formula	symmetry	system	observed	method	average volume per atom [Å³/atom]
H4PF	P63mc	-	-	GGA-PBEsol	22.1
Li2MnV3O8	R3m	at 4 GPa	-	SevenNet-l3i5 (machine-learned potential)	10.5
SiO2	Pna21	-	SiO2 (P3221): volume 12.55 Å³/atom (diffraction)	GGA-PBEsol	15.0
Ga3AlP2As2	Fmm2	-	-	GGA-PBE	22.2
rhombohedral AlGaP₂	R3m	at a pressure of 1.5 GPa	-	GGA-PBEsol	19.9
tetragonal Fe₉Pd₂Pt	P4/mmm	-	-	MACE-MPA-0 (machine-learned potential)	13.0
tetragonal Au₂K₃O₂Rb₃	P-4m2	-	-	SevenNet-l3i5 (machine-learned potential)	32.8
rhombohedral CoNi₂Ru	R3m	-	-	MACE-MPA-0 (machine-learned potential)	11.9
HfZrNb2O8	Pmm2	-	-	PET-MAD-S 1.6 (machine-learned potential)	10.8
tetragonal AgGa₃Sm	I-4m2	-	-	r²SCAN	20.1
hcp nickel	P6₃/mmc	under biaxial strain of +3% in the (0001) plane	unstrained Ni (Fm-3m): volume 10.94 Å³/atom (293 K, diffraction)	EAM (force field)	11.3
In3Ag5O4	C2/m	at 5 GPa	-	MACE-MPA-0 (machine-learned potential)	16.5
rhombohedral Al₂Cu₃Pd₃	R-3m	at a pressure of 4 GPa	-	GGA-PBE	13.5
8H-zinc sulfide	P6₃mc	starting from P63mc structure 1	volume 19.71 Å³/atom (8-layer polytype, diffraction)	GGA-PBEsol	19.2
mullite-type Al₄Bi₂O₉	-	under biaxial strain of -1% in the (001) plane	unstrained Al4Bi2O9 (Pbam): volume 11.91 Å³/atom (300 K, diffraction)	PET-OMAD-S (machine-learned potential)	11.7
GeBi2S2Te2	I-4m2	at 8 GPa	-	GGA-PBE	25.1
Ga2AlAs3	P3m1	-	-	PBE+D3(BJ)	23.0
GeSiO4	Fmmm	at 12 GPa	-	GGA-PBE	18.2
rhombohedral GeSe₂Zn	R-3m	-	-	PET-MAD-S 1.6 (machine-learned potential)	20.5
orthorhombic cobalt monosilicide (CoSi)	Pmmn	-	-	GGA-PBEsol	10.9
tetragonal O₂SnZn	P4mm	-	-	PBE+D3(BJ)	16.8
vanadium dioxide(R)	-	AFM stacking of FM (001) layers	VO2 (P42/mnm): volume 9.77 Å³/atom (diffraction)	GGA-PBE	9.9
HfSnGe2O8	Cmmm	-	-	SCAN	10.8
monoclinic Al₈CoCu₃	C2	-	-	GGA-PBE	14.6
rhombohedral Hf₂N₅Ti₃	R-3m	uniaxially strained by +1% along [11-20]	-	GGA-PBE	10.5
rhombohedral Al₄NiPtRu₂	R-3m	-	-	revTPSS	13.0
tetragonal tungsten disilicide	-	-	volume 13.48 Å³/atom (diffraction)	MACE-MPA-0 (machine-learned potential)	13.5
orthorhombic C₅Mo₄W	Amm2	under biaxial strain of +1.6% in the (001) plane	-	GGA-PBEsol	10.4
orthorhombic As₃BGa₂	Imm2	-	-	GGA-PBE	20.1
Sn5MgO6	P4mm	+0.8% biaxial strain in the (001) plane	-	LDA	16.9
YAlO3	R3	-	YAlO3 (P63/mmc): volume 12.34 Å³/atom (diffraction)	GGA-PBEsol	11.4
cubic AlO₃V	Pm-3m	-	-	LDA	9.0